Simulation summary

With r²SCAN, we obtain for HfTi4W5 (space group P4/mmm) an elastic stiffness constant C33 of 241.3 GPa, an elastic stiffness constant C44 of 42.51 GPa, a Hill-averaged Poisson ratio of 0.406, a polycrystalline longitudinal sound velocity of 4.316 km/s, an isotropic aggregate VS of 1.714 km/s and a Debye temperature ΘD from the average sound velocity of 227.7 K.

With MACE-MPA-0 (machine-learned potential), we obtain for CdSbO2Cl (space group C2/m) a lowest ω_opt(Γ) (< 0 if imaginary) of 23.58 cm⁻¹.

With r²SCAN, we obtain for Pt2P (space group P4/mmm) a formation energy from the elements of -0.2 eV atom⁻¹.

Calculations on Sr6SnSiNF (space group F-43m) with PET-MAD-S 1.6 (machine-learned potential) (remark: without LO-TO splitting) yield a maximum zone-center phonon frequency (no LO-TO splitting) of 381 cm⁻¹.

Calculations on MoAgCl6 (space group R-3) (uniaxially strained by +2% along [1-100]) with PBEsol+DMFT yield a highest long-lived on-site d-electron moment in the paramagnetic (PM) phase of 0.945 Bohr magnetons, a max. d-shell μ_inst of 1.880 Bohr magnetons and an effective mass enhancement of 1.654.

With r²SCAN, we obtain for U2Ni3Al (space group P63/mmc) (+1.6% uniaxial strain along [11-20]) a density of states N(E) averaged over approximately EF ± 0.4 eV of 1.156 states/eV per atom, a spin polarization near the Fermi level of 14.97 % and a highest spin magnetic moment among all atomic sites of 1.323 Bohr magnetons.

With PET-MAD-S 1.6+D3(BJ) (machine-learned potential), we obtain for SnPt2Se6 (space group C2/m) an arithmetic mean of the Voigt and Reuss shear moduli of 20.84 GPa, a polycrystalline Young's modulus (Hill) of 53.01 GPa and a Hill-averaged Poisson ratio of 0.272.

When Ca2IrO4 (P-62m) at ambient pressure is measured, the volume is 11.70 Å³/atom (diffraction). With GGA-PBEsol, we obtain for Ca2IrO4 (space group Cmce) (external pressure of 8 GPa) a volume of 12 Å³/atom.

Calculations on Mn2Ru3Zn (space group P-3m1) with PET-OMat-S (machine-learned potential) yield a volume of 13 Å³/atom.

With r²SCANh, we obtain for C2H6Cl5SeTa (space group Cmc2_1) (-1% equibiaxial strain in (001)) a computed minimum direct band gap of 3.224 eV.

Calculations on W2S3Se (space group Cm) (+2.4% (100) biaxial strain, out-of-plane dimension fixed) with r²SCAN+rVV10 yield a hole effective mass mh* harmonically averaged over directions of 0.631 m₀.

With HISS, we obtain for Ag2Zn2AlGaSe6 (space group P1) (uniaxially strained by -1.5% along [010]) an average electron effective mass of 0.16 m₀.